[GFN1-xTB (tight binding)] orthorhombic As3BiGa4 [Amm2], ordered Pm structure: volume = 27.4 Å³ per atom
[PET-MAD-S 1.6 (machine-learned potential)] cubic CdPd [Pm-3m]: volume = 16.8 Å³ per atom; vs measured: CdPd (P4/mmm): volume 16.64 Å³/atom (diffraction)
[DFT (LDA)] rhombohedral C4MgN8Sn3 [R-3m]: volume = 14.0 Å³ per atom
[DFT-r2SCAN] triclinic Co3Ni4RuSi4 [P-1], ε_biax = -1% in the (100) plane: volume = 10.8 Å³ per atom
[DFT-PBEsol] rhombohedral BaNbP2 [R-3m]: volume = 21.6 Å³ per atom
[DFT-PBEsol] Zn4GaAlO7 [P63/mmc]: volume = 10.9 Å³ per atom
[DFT-r2SCAN] trigonal O9Sc2Sr3Ti [P-3m1]: volume = 13.2 Å³ per atom
[DFT-r2SCAN] tetragonal AgCu3In5 [I-4m2]: volume = 20.2 Å³ per atom
[PET-OMat-S (machine-learned potential)] NbW2Al [I4/mmm]: volume = 16.3 Å³ per atom
[SevenNet-0 (machine-learned potential)] FeB-type MnB [Pnma], +0.75% biaxial strain in the (010) plane: volume = 8.4 Å³ per atom; vs measured: unstrained MnB (Pnma): volume 8.58 Å³/atom (diffraction)
[HSE06+D3] cubic Kr [Im-3m]: volume = 55.4 Å³ per atom
[DFT (LDA)] AlB2 [P6/mmm]: volume = 8.3 Å³ per atom
[PET-OMat-S (machine-learned potential)] elpasolite Cl6Cs2NaSc: volume = 30.4 Å³ per atom
[HSE06+D3(BJ)] C14H16Sb2S6 [P-1], at 4 GPa: volume = 10.1 Å³ per atom
[DFT-r2SCAN] Mn2IrCo2PdGa2 [P-4m2]: volume = 13.1 Å³ per atom
[DFT-r2SCAN] monoclinic CdPb3SeTe3 [Cm], ε_biax = +3% in the (001) plane: volume = 32.8 Å³ per atom
[DFT-HSE06] monoclinic Co2Ni2PdPt5 [P2/m], -2% [100] uniaxial strain: volume = 14.1 Å³ per atom
[r2SCAN+rVV10] rhombohedral S6Se2Sn3Ti [R-3m]: volume = 23.3 Å³ per atom
[DFT-PBEsol] Ge5Si4C3 [Pm]: volume = 16.2 Å³ per atom
[DFT-PBEsol] tetragonal Co2NbRu [I4/mmm]: volume = 12.5 Å³ per atom
[DFT-HSE06] rhombohedral ordered Hg0.4Zn0.6S0.2Se0.8 [R3m]: volume = 24.9 Å³ per atom
[DFT-r2SCAN] trigonal Cd2NbNi2Ti [P-3m1]: volume = 15.4 Å³ per atom
[DFT-HSE06] monoclinic F5GaMg [C2/c], ε_biax = -2.4% in the (100) plane: volume = 11.5 Å³ per atom
[MACE-MPA-0 (machine-learned potential)] tetragonal CMgNi2Ru [P4/mmm]: volume = 11.8 Å³ per atom
[DFT-PBEsol] cubic Br6CrCs2 [Fm-3m]: volume = 32.1 Å³ per atom
[DFT-PBEsol] tetragonal GeNi9Pt2 [P4/mmm]: volume = 11.4 Å³ per atom
[HSE12s] monoclinic Co3Ge4Pt [C2/m]: volume = 13.6 Å³ per atom
[DFT-PBEsol] orthorhombic B2FePt [Amm2]: volume = 9.2 Å³ per atom
[MACE-MPA-0 (machine-learned potential)] Sr2WO4 [I4/mmm], +1% biaxial strain in the (100) plane: volume = 15.0 Å³ per atom
[r2SCAN+rVV10] Cr2Pd3Pt5 [Pm], spins alternating (001) planes: volume = 14.7 Å³ per atom
[DFT-HSE06] KCN [R3m]: volume = 20.1 Å³ per atom
[DFT-PBEsol] orthorhombic As2CdSi [Pmn2_1]: volume = 24.1 Å³ per atom